* (010)-oriented AuSr2Te surface (space group Cmcm, orthorhombic): r²SCAN+rVV10 WF 3.41 eV
* MgI2 (space group P42/mnm, tetragonal): r2SCAN atomic volume 35.4 Å3/atom; vs measured: MgI2 (P-3m1): volume 34.18 Å³/atom (150 K, diffraction)
* (10-11)-oriented Ga2Mn6BaK3As8 surface (space group P-3m1, trigonal): r2SCAN surface formation energy 0.80 J/m^2
* ordered Ge0.2Si0.8C (space group Imm2, orthorhombic): r2SCAN atomic volume 10.6 Å3/atom
* Ti3YO6 (space group Ia-3, cubic): r²SCAN+U net spin moment 0.00 μB/atom
* CoBe2CuO4 (space group P-3m1, trigonal), temperature: 300: r²SCAN+U c-axis lattice thermal conductivity at room temperature from the Boltzmann transport equation with r2SCAN+U 63.99 W/(m K)
* Pt2PdZr (space group Cmcm, orthorhombic): r2SCAN net spin moment 0.00 μB/atom
* InCa3O4 (space group Pm-3m, cubic): r²SCAN, for the best-conducting or the mean polarisation threshold energy for interband transitions to give ε″ = 1 (most conductive or averaged polarisation) 2.80 eV, energy of the lowest-lying plasmon mode for the most conducting or the mean polarization 1.55 eV
* Sr2AgCu2V3O12 (space group I41/a): r²SCAN+U incompressibility 98 GPa
* Nb2BaSi4O14 (space group Cmm2, orthorhombic): r2SCAN shear modulus G 57 GPa, E 146 GPa
* SnGa2ZnP4 (space group Pmn21, orthorhombic): HSE06 calculated VBM–CBM gap 1.79 eV
* PbCa2GeTe4 (space group Cm, monoclinic): r²SCAN+rVV10 atomic volume 32.2 Å3/atom
* YScB2O6 (space group R-3, rhombohedral): r2SCAN volumetric mass density 3.83 g cm⁻³, energy above the convex hull of competing phases 11 meV/atom, cohesive energy (E_coh) 7.07 eV per atom
* TiZnN2 (space group P3m1, trigonal): r²SCANh (remark: without LO-TO splitting) maximum zone-center phonon frequency (no LO-TO splitting) 727 cm⁻¹
* BiSn2Rh3 (space group P6/mmm, hexagonal): r2SCAN shear modulus G 75 GPa, E 190 GPa
* GaPON2 (space group Cc, monoclinic), temperature: 300: r2SCAN maximum directional lattice thermal conductivity at room temperature from the Boltzmann transport equation with r2SCAN 30.35 W/(m K), r2SCAN-BTE orientationally averaged lattice thermal conductivity at room temperature in the isotopically pure limit 25.07 W/(m K), proportion of heat-carrying phonon scattering due to four-phonon interactions in an r2SCAN BTE calculation at room temperature 8.2 %, κ-weighted median phonon MFP (r2SCAN, BTE, 300 K) 213.5 nm, phononic thermal conductivity κph parallel to the crystallographic a axis at room temperature from the BTE at the r2SCAN level 19.39 W/(m K), lattice thermal conductivity along the b axis at room temperature (BTE, r2SCAN) 25.00 W/(m K)
* R-Nb2O5 (space group C2/m, monoclinic): HSE06 calculated direct gap Eg^dir 4.44 eV; vs measured: Nb2O5 (orthorhombic T-phase, Pbam): band gap 3.42 eV (powder, UV-vis spectroscopy)
* CdRaSiS4 (space group Ama2, orthorhombic): r²SCAN+rVV10 atomic volume 26.9 Å3/atom
* Mg20SiAs12 (space group Im-3, cubic): r²SCAN with the gap of HSE06, with independent particles optical constant k of the film at 248 nm 2.86, 248 nm refractive index (RI) of the film 2.15
* Ce2O2Se (space group P-3m1, trigonal): r2SCAN calculated direct gap Eg^dir 0.50 eV
* GeTe2 (space group P-3m1, trigonal): PBEsol incompressibility 60 GPa
* Nb4Zr4AgBa4K3O24 (space group P-43m, cubic): r2SCAN volumetric mass density 5.69 g cm⁻³, energy above the convex hull of competing phases 9 meV/atom, cohesive energy (E_coh) 6.36 eV per atom
* CrVO4 (space group Imma): r²SCAN+U net spin moment 0.00 μB/atom
* (110)-oriented Ga2ZnGeP4 surface (space group I-42m, tetragonal): r2SCAN surface formation energy 0.91 J/m^2
* (10-12)-oriented MoTe3O9 surface (space group P31c, trigonal): r²SCAN+rVV10 surface formation energy 0.54 J/m^2
* (210)-oriented SiB4Se4 surface (space group I-4, tetragonal): r2SCAN surface formation energy 0.79 J/m^2
* Al2O3 (space group Cm): r2SCAN incompressibility 143 GPa; vs measured: Al2O3 (corundum, R-3c): bulk modulus 254 GPa (polycrystal, 298 K)
* N2H8PbBiTe2F3 (space group R3m, rhombohedral): optB86b-vdW formation energy per atom -0.88 eV per atom
* Nb5ScC6 (space group C2/m, monoclinic): PBEsol net spin moment 0.00 μB/atom
* CdSbAs (space group Pna21, orthorhombic): HSE06 calculated VBM–CBM gap 1.20 eV
* LiPo4Te3 (space group Pm-3m, cubic): r²SCAN+rVV10 volumetric mass density 7.65 g cm⁻³, energy above the convex hull of competing phases 33 meV/atom, cohesive energy (E_coh) 2.55 eV per atom, density of states at the Fermi level 0.42 per eV per atom
* Rb2K4O (space group I4/mmm): r²SCAN, for the best-conducting or the mean polarisation energy of the lowest-lying plasmon mode for the most conducting or the mean polarization 2.94 eV